Computed values

With r2SCAN meta-GGA, we obtain for trigonal Ba2LaS3 in P-3m1, trigonal a volume of 30.0 Å³ per atom.
Calculations on hexagonal TiRhAl in P6_3/mmc, hexagonal with HISS yield a volume of 14.4 Å³ per atom.
With PET-OMat-S (machine-learned potential), we obtain for ScCuSe2 in R-3m (remark: without LO-TO splitting) a highest zone-center phonon of 315 cm⁻¹.
With PET-OMat-S (machine-learned potential), we obtain for orthorhombic La2NiZnSi2 in Pmm2, orthorhombic a formation energy of -0.69 eV per atom.
Calculations on monoclinic LaGaSe2 in P2_1, monoclinic (under an applied pressure of 4 GPa) with HSE06 hybrid DFT (remark: without LO-TO splitting) yield a highest zone-center phonon of 243 cm⁻¹.
With rVV10, we obtain for monoclinic ordered Hf0.5Ti0.5Se2 in P2/m, monoclinic ((100) in-plane biaxial strain of -1%) a density of states within about 0.2 eV of the Fermi level of 0.223 states/eV per atom, an energy relative to the unstrained cell of 1.835 meV/atom and a mean in-plane stress, positive in tension of -1.231 GPa.
Calculations on trigonal Ta2NbW3C3 in P3m1, trigonal with r²SCAN+D3(BJ)-ATM yield a density of states within about 0.2 eV of the Fermi level of 0.317 states/eV per atom.
Calculations on chalcopyrite MgSiN2 in I-42d, tetragonal ((001)-plane biaxial strain: +3%, cell clamped out of plane) with vdW-DF2 yield an energy relative to the unstrained cell of 21.44 meV/atom and a mean in-plane stress, positive in tension of 9.908 GPa.
Calculations on tetragonal Sr4GeSe5 in I4, tetragonal with r2SCAN meta-GGA yield a lowest optical phonon at the zone centre (negative if imaginary) of -25.12 cm⁻¹.
With DD-r²SCANH+SOC, we obtain for orthorhombic MgZnGeO4 in Imma, orthorhombic (at the lattice parameters of MgZnSnO4) a calculated smallest direct gap of 4.737 eV.
Calculations on trigonal GePb2Te3 in P-3m1, trigonal (under an applied pressure of 6 GPa) with r2SCAN meta-GGA yield a volume of 28.8 Å³ per atom.
With r²SCAN+rVV10, we obtain for rhombohedral Bi3InSe3Te3 in R3m, rhombohedral an electron effective mass of 0.21 electron masses.
Calculations on trigonal TlPbGaH6 in P3m1, trigonal with PET-MAD-S 1.6 (machine-learned potential) yield a formation energy of 0.34 eV per atom.
Calculations on orthorhombic Cd3S2Se in Immm, orthorhombic (under an applied pressure of 0.5 GPa) with HSE06 hybrid DFT yield a longest distance from Cd to its first shell of neighbours of 2.824 Å and a change in volume of -0.644 %.
Calculations on BaSnZnSb2 in Cmc21 with BEEF-vdW yield a density of states within about 0.2 eV of the Fermi level of 0.115 states/eV per atom.
With HSE06 hybrid DFT, we obtain for Nb2O5 in C2/m (+0.8% uniaxial strain along [100]) a calculated smallest direct gap of 4.150 eV. Experimentally, unstrained Nb2O5 (orthorhombic T-phase, Pbam) has a band gap of 3.42 eV (powder, UV-vis spectroscopy).
With HSE06 hybrid DFT, we obtain for tetragonal Be4CdTe5 in I-4m2, tetragonal (+1.6% axial strain along [001] at fixed cross-section) a mean distance to the nearest neighbour of 2.502 Å, a shortest distance from Be to its first shell of neighbours of 2.459 Å and a longest distance from Be to its first shell of neighbours of 2.479 Å.
With DFT (PBEsol), we obtain for tetragonal Hf3Zn2Sn in P4/mmm, tetragonal a resistivity times mean free path, ρλ (along c) of 33.62 10⁻¹⁶ Ω m².
With SevenNet-0 (machine-learned potential), we obtain for rhombohedral SrZnO2 in R-3m, rhombohedral a bulk modulus of 50 GPa.
Calculations on rhombohedral ordered Ga0.75Al0.25P0.75Sb0.25 in R3m, rhombohedral with r2SCAN meta-GGA yield a formation energy of -0.40 eV per atom.
With PET-MAD-S 1.6 (machine-learned potential), we obtain for MgIn2GeN4 in I-4 a lowest optical phonon at the zone centre (negative if imaginary) of 143.2 cm⁻¹.
Calculations on orthorhombic NbPd in Pmma, orthorhombic with rMS-RPBEl yield a formation energy of -0.32 eV per atom.
With WC, we obtain for AgInSTe in Cc (remark: doubtful: it includes the strain energy of another functional's geometry) a formation energy of -0.30 eV per atom.
Calculations on tetragonal ordered LaW2Si0.5Ge1.5C in I4mm, tetragonal with PET-OMAD-S (machine-learned potential) yield a transverse speed of sound in a polycrystal of 2.848 km/s and an elastic Debye temperature of 369.9 K.